Simulation summary

We ran PBEsol on ordered PbS₀.₈₇₅Se₀.₁₂₅ in P2/m, #10 ((001) plane strained biaxially by +1.5%, remaining dimensions unchanged) and found that its theoretical minimum direct energy gap is 0.209 eV.

We ran LDA on Ga₂CS in P3m1, #156 (+1% equibiaxial strain in (0001)) and found that its theoretical minimum direct energy gap is 1.254 eV.

We ran r2SCAN on Zn₂ScKF₈ in Cm, #8 and found that its theoretical minimum direct energy gap is 5.177 eV.

Measurements on PbPS3 (P21/c) find a band gap of 2.6 eV. We ran PBEsol on PbPS₃ in P2₁/c, #14 and found that its theoretical minimum direct energy gap is 2.269 eV.

When Zr₃Ge₂SiN₈ in Pm, #6 is calculated with HSE06@PBE, the theoretical minimum direct energy gap is 3.254 eV.

When defect chalcopyrite Al₂CdTe₄ (uniaxial strain ∥ [100]: +2%, transverse dimensions constant) is calculated with PBE, the theoretical minimum direct energy gap is 1.520 eV.

When ordered AlP₀.₇₅Sb₀.₂₅ in Cm, #8 is calculated with GW (G₀W₀@PBE), the theoretical minimum direct energy gap is 1.489 eV.

Measurements on unstrained GaPO4 (P3121) find a band gap of 7.1 eV. We ran PBEsol on α-GaPO4 in P3121 (+4.5% shear strain between [1-100] and [0001]) and found that its theoretical minimum direct energy gap is 4.635 eV.

When SrCaTiZrO6 in F-43m is calculated with HSE06, the theoretical minimum direct energy gap is 4.001 eV.

In experiments on GaN (P63mc), the band gap is 3.4 eV (hexagonal). We ran PBE on GaN and found that its theoretical minimum direct energy gap is 1.732 eV.

When ZrSiC₂ in Cm, #8 (uniaxial strain ∥ [001]: -3%, transverse dimensions constant) is calculated with GLLB-SC, the theoretical minimum direct energy gap is 0.492 eV.

We ran LAK on ordered Cd₀.₅Zn₀.₅Te in R3m, #160 and found that its theoretical minimum direct energy gap is 1.438 eV.